Simulation summary

Compound & Symmetry & System & experiment & Functional & Atomic volume [Å³/atom] \\
\hline
MgAcCsPoTe$_{2}$ & No. 63 & - & - & DFT-r2SCAN & 45 \\
Zn$_{3}$Cs$_{2}$Se$_{4}$ & No. 72 & - & - & DFT-PBE & 30 \\
BiGa$_{2}$Sb & No. 122 & - & - & DFT-PBE & 32 \\
NaRbSi$_{2}$H$_{6}$ & No. 148 & - & - & DFT-r2SCAN & 17 \\
Cu$_{3}$CsSe$_{2}$ & No. 15 & - & - & DFT-HSE06 & 33 \\
MgTe$_{2}$ & No. 14 & - & MgTe2 (Pa-3): volume 28.89 Å³/atom (diffraction) & DFT-r2SCAN & 30 \\
VTi$_{5}$Sb$_{2}$ & No. 115 & - & - & DFT-r2SCAN & 17 \\
MgLi$_{2}$S$_{2}$ & No. 31 & - & - & DFT-HSE06 & 19 \\
CsS & P-62m & - & CsS (Immm): volume 43.97 Å³/atom (diffraction) & DFT-r2SCAN & 40 \\
Y3In & P63/mmc & - & - & DFT-r2SCAN & 29 \\
Ni$_{2}$Cr$_{7}$Sb$_{8}$ & No. 8 & - & - & DFT-r2SCAN & 20 \\
Sr2Ni2GeP & Pnma & - & - & r2SCAN+rVV10 & 21 \\
gamma-SnCsBr$_{3}$ & - & - & - & DFT-r2SCAN & 39 \\
KI3 & Pnma & - & - & r2SCAN+rVV10 & 41 \\
Os$_{2}$ReTa$_{2}$Zr & No. 123 & - & - & DFT-r2SCAN & 17 \\
Pt$_{2}$OsTi & No. 123 & - & - & DFT-r2SCAN & 15 \\
Ra2BiInO5 & Cc & - & - & DFT-r2SCAN & 20 \\
BiPd$_{2}$Gd & No. 139 & - & - & DFT-r2SCAN & 21 \\
Ni$_{9}$Mn$_{8}$Li$_{10}$Ge$_{9}$ & No. 119 & - & - & DFT-r2SCAN & 12 \\
CoNbB & No. 189 & - & - & DFT-r2SCAN & 11 \\
VNiSe & No. 62 & nonmagnetic calculation & - & DFT-PBE & 13 \\
GaLiH$_{4}$ & No. 141 & - & - & DFT-PBEsol & 10 \\
SbAs$_{3}$TeS$_{5}$ & No. 4 & - & - & r2SCAN+rVV10 & 26 \\
KVO3 & Pnma & - & KVO3 (Pbcm): volume 15.87 Å³/atom (diffraction) & DFT-r2SCAN & 16 \\